{"compound": "Mg3CdS4", "space_group": "Pmn21", "system": "temperature: 300", "method": "derived from AMSET without the carriers' screening of phonons (r2SCAN's bands fitted to HSE06's, with spin-orbit coupling), and from the phonons' Boltzmann equation (r2SCAN)", "peak figure of merit with holes at 900 K for the lattice scaled from 300 K": 0.129}
{"compound": "perovskite VHoO3", "method": "Boltzmann equation in r2SCAN+U", "remark": "without scattering by spins", "ratio of the best direction's lattice thermal conductivity to the worst's at 300 K by the Boltzmann equation in r2SCAN+U": 1.16, "lattice thermal conductivity in its worst direction at 300 K by the Boltzmann equation in r2SCAN+U [W/(m K)]": 6.19, "mean lattice thermal conductivity in r2SCAN+U at 300 K [W/(m K)]": 6.58}
{"compound": "AlFe5Mn2", "space_group": "I4/mmm, no. 139", "method": "DFT (LDA)", "reflectance at 58.4 nm by TDDFT [%]": 9.9, "reflectance at 30.4 nm by TDDFT [%]": 0.48, "depth of absorption at 58.4 nm by TDDFT [nm]": 8.9, "depth of absorption at 30.4 nm by TDDFT [nm]": 25.9}
{"compound": "RbSn2Sb2", "space_group": "C2/m", "system": "pH: 7", "method": "a Pourbaix diagram (r2SCAN+rVV10, with tabulated energies of ions and oxides)", "driving force to decompose in water at pH 7 and 1.23 V [eV per atom]": 4.58, "share of its atoms other than O and H that dissolve or leave as gas at pH 7 and 1.23 V [%]": 60, "volume of the solids with oxygen that it turns into at pH 7 and 1.23 V, over its own": 0.4}
{"compound": "Mn3V2O8", "space_group": "Cmce", "method": "r2SCAN+U", "shear modulus [GPa]": 50, "Young's modulus [GPa]": 132}
{"compound": "Rb2Pd3S4", "space_group": "Fmmm", "method": "DFT-r2SCAN", "electronic permittivity by r2SCAN": 6.14}
{"compound": "BiLaSe", "space_group": "P4/nmm, no. 129", "system": "temperature: 300, grain: 20", "method": "Boltzmann equation in PBEsol", "mean width of the phonons, as a share of their frequency, at 300 K by the Boltzmann equation in PBEsol [%]": 1.48, "share of the lattice thermal conductivity that is tunnelling between modes at 300 K by the Boltzmann equation in PBEsol [%]": 2.07}
{"compound": "Nb3Si2", "space_group": "P4/mbm", "method": "r2SCAN+rVV10", "spin polarisation of the current, negative for the minority spin [%]": 0.00, "root-mean-square Fermi velocity [10⁵ m/s]": 3.80, "lowest plasma frequency of any direction [eV]": 3.03, "resistivity times mean free path [10⁻¹⁶ Ω m²]": 12.9, "resistivity times mean free path, along the best axis [10⁻¹⁶ Ω m²]": 11.4, "resistivity times mean free path, along the worst axis [10⁻¹⁶ Ω m²]": 17.8}